{"compound": "tetragonal HfNi₄Al₃", "space_group": "P4/mmm", "system": "neutral aluminum-on-hafnium antisite defect, vs. pure elements, 32 atoms/cell", "method": "r2SCAN+SOC", "formation enthalpy [eV]": -0.1}
{"compound": "Zr5SeO7", "space_group": "R3m", "method": "BLYP", "remark": "doubtful: it includes the strain energy of another functional's geometry", "heat of formation [eV atom⁻¹]": -2.8}
{"compound": "CsCl-type VRu", "system": "cobalt-for-vanadium substitution, 1 out of 16", "method": "MACE-MPA-0 (machine-learned potential)", "substitutional energy [eV]": 0.0}
{"compound": "orthorhombic RbO₄Br", "space_group": "Pnma", "system": "(100)-oriented surface, 4.7 Å thick", "method": "HSE06", "calculated band gap [eV]": 6.2}
{"compound": "Ta2W4CN5", "space_group": "P3m1", "system": "neutral N vacancy (site 5 of 5), 48-atom cell", "method": "optB88-vdW", "mean density of states in a window of roughly ±0.4 eV centred on EF [states/eV per atom]": 0.391}
{"compound": "Nb3WMo2", "space_group": "Cm", "system": "(010) surface, 9.6 Å film", "method": "HSE06", "remark": "doubtful: it includes the strain energy of another functional's geometry", "specific surface energy [J/m²]": 3.4}
{"compound": "monoclinic ordered Cs₀.₅Rb₁.₅CdSn", "space_group": "Pm", "system": "neutral tin monovacancy (8-fold site), vs. pure elements, 32 atoms/cell", "method": "r2SCAN", "remark": "doubtful", "formation enthalpy [eV]": 1.9}
{"compound": "tetragonal CaY₂Ru", "space_group": "P4/mmm", "system": "(110)-oriented surface, 7.2 Å thick", "method": "HSE06", "work function [eV]": 3.2}
{"compound": "rocksalt NaCl", "system": "(001)-oriented surface, 14.0 Å thick", "method": "PBEsol+D3(BJ)", "ionization potential (IP) [eV]": 6.7, "experiment": "NaCl (Fm-3m): ionisation energy = 8.54 eV (photoelectric threshold)"}
{"compound": "hexagonal Y₃PtAl₃Ge₂", "space_group": "P-62m", "method": "HSE06", "calculated band gap [eV]": 0.0}
{"compound": "monoclinic Ga₄NP₂As", "space_group": "Pm", "method": "PBEsol", "calculated E_gap (HOMO-LUMO) [eV]": 0.000}
{"compound": "MgNi₅", "system": "slab cut parallel to the (010) plane, ≈11 Å thick, Ni → Pt substitution at the outermost Ni sites", "method": "mBEEF", "remark": "doubtful", "work function [eV]": 5.5}
{"compound": "orthorhombic Co₅CuAl₆", "space_group": "Cmmm", "system": "neutral cobalt monovacancy (site 2 of 3), calculated in a cell of 36 atoms", "method": "MS1", "mean density of states in a window of roughly ±0.4 eV centred on EF [states/eV per atom]": 0.350, "spin polarization near the Fermi level [%]": 19.77, "total spin moment per cell [Bohr magnetons]": 7.878, "largest single-site spin moment (m_max) [Bohr magnetons]": 0.965}
{"compound": "tetragonal AgTlI₂", "space_group": "I4/mcm", "method": "PET-MAD-S 1.6 (machine-learned potential)", "average volume per atom [Å3/atom]": 34, "experiment": "volume = 33.30 Å³/atom (diffraction)"}
{"compound": "tetragonal WMo₈", "space_group": "I4/mmm", "system": "neutral molybdenum monovacancy (next to 6 Mo and 2 W), calculated in a cell of 27 atoms", "method": "HSE06", "remark": "doubtful", "mean density of states in a window of roughly ±0.4 eV centred on EF [states/eV per atom]": 0.511}
{"compound": "tetragonal LaSc₅Zn₄", "space_group": "P4/mmm", "system": "(110)-oriented surface, 9.4 Å thick", "method": "HSE06", "remark": "doubtful: it includes the strain energy of another functional's geometry", "specific surface energy [J/m²]": 1.3}